Calculated properties

chalcopyrite SnBeAs2; DFT-r2SCAN; net magnetization: 0.00 μB/atom
LiCa2C3H in P4/mbm; DFT-r2SCAN; lowest exciton binding energy including phonon screening: 0.0086 eV; lowest-exciton radius r_exc including lattice polarization: 23.3 angstrom; relative weakening of the lowest-lying exciton's binding by ionic polarisation: 91 %; 90th-percentile phonon energy weighted by contribution to ionic screening: 105 meV
TaNaO3 in R3c; r2SCAN+rVV10, averaged at 300 K; average hole effective mass: 3.932 m₀
LuH6P3O6 in R-3; DFT-PBEsol; net magnetization: 0.00 μB/atom
Hg2CdSnF6 in Pnnm; DFT-r2SCAN; E_form: -2.03 eV/atom
WSnCu6Se8 in F-43m; DFT-r2SCAN; theoretical VBM–CBM gap: 0.37 eV
rhombohedral perovskite CoLaO3; r2SCAN+U; density: 7.32 g/cc; energy relative to the most stable decomposition products: -28 meV atom⁻¹ [expt.: density = 7280 kg/m³ (298 K, theoretical density from lattice constants)]
LaB3O6 in C2/c, compare: structure; RPBE; GGA-RPBE atomic volume: 11.22 A^3/atom; RPBE enthalpy of formation ΔHf at 0 K: -2.608 eV/atom [expt.: volume = 10.60 Å³/atom (diffraction)]
rhombohedral TiBaO3; DFT-PBEsol; density: 6.10 g/cc [expt.: TiBaO3 (phase not stated): density = 6.017 g/cm³ (annealed commercial powder, X-ray diffraction)]
TlLuO2 in R-3m; r2SCAN, averaged at 300 K; average hole effective mass: 0.74 m₀
CuTbTe2 in P3m1; DFT-HSE06 (remark: 4f levels left out); theoretical smallest direct gap: 2.07 eV
palmierite-type V2Ba3O8; DFT-r2SCAN; net magnetization: 0.00 μB/atom